Simulation summary

According to GFN1-xTB (tight binding), SiC in P63mc (started as P63mc (form 1)) has a volume of 11.3 Å³/atom. When SiC (R3m) is measured, the volume is 10.33 Å³/atom (diffraction). At the r²SCAN+D3(BJ) level, orthorhombic CdSn2ZnO4 in Imm2 (under an applied pressure of 1.5 GPa) shows a longest distance from Zn to its first shell of neighbours of 2.014 Å and a change in volume of -4.167 %. At the r2SCAN level, tetragonal LaYCu2Sb4 in P4mm shows a lattice constant a of 4.315 Å, a lattice constant c of 10.31 Å, a density of 7.281 g/cm³, a mean distance to the nearest neighbour of 2.897 Å, a shortest distance from Y to its first shell of neighbours of 3.198 Å and a longest distance from Y to its first shell of neighbours of 3.303 Å. According to r2SCAN, B3PAs2 in Imm2 (+1.6% biaxial strain in the (100) plane) has a volume of 13.4 Å³/atom. At the PBEsol level, LaPb3 in Pm-3m (on the lattice of LaIn3) shows a bulk modulus of 90 GPa. At the PBE+U level, Ba2VO3F in P4/nmm shows a lattice constant a of 4.035 Å and a lattice constant c of 14.02 Å. At the PBEsol level, an atomically thin sheet of aluminum chloride shows an ionization energy of 7.79 eV. According to PBE, hexagonal manganese telluride in P63/mmc (ε_biax = +2.4% in the (0001) plane) (remark: doubtful: it relaxed to a cell whose proportions differ from the given one's by over 8%) has a volume of 24.2 Å³/atom. As measured, unstrained MnTe (Fm-3m) has a volume of 26.73 Å³/atom (diffraction). At the r²SCAN+D3(BJ) level, orthorhombic titanium digermanide in Immm (cell parameters taken from TiSi2) shows a density of states at the Fermi level of 0.407 states/eV per atom and a mean Fermi velocity of 7.120 10⁵ m/s. According to GW (G0W0@PBE), rhombohedral GaBP2 in R3m has a computed smallest direct gap of 1.926 eV. According to r2SCAN, a sheet of ZrSe2 has a hole mass (harmonic mean over directions) of 0.202 m_e. At the r2SCAN level, monoclinic Zn2Cd3Sn3O8 in C2 shows a formation energy of -1.23 eV/atom.